Calculated properties

Formula  Space group  System  Method  Result  observed
K2WO4  C2/m  -  r²SCAN  lattice parameter along the a axis 12.40 Å; lattice constant b 6.094 Å; lattice parameter c 7.540 Å; density 4.220 g cm⁻³; nearest-neighbor distance averaged over all atoms 2.043 Å; conventional-cell β 115.7 deg  a = 12.39, b = 6.105, c = 7.56 Å (crystal structure determination, on the paper's own axes), density = 4.208 g/cm³ (monoclinic)
ordered Ge0.375Si0.625  R3m  substitutional boron on the silicon site (site 1 of 5), 1 in 20  PBEsol  lattice parameter along the a axis 3.863 Å; lattice parameter c 38.06 Å; ⟨d⟩ from the doped site to its 4 NNs 2.100 Å; change in cell volume per atom -2.859 %  -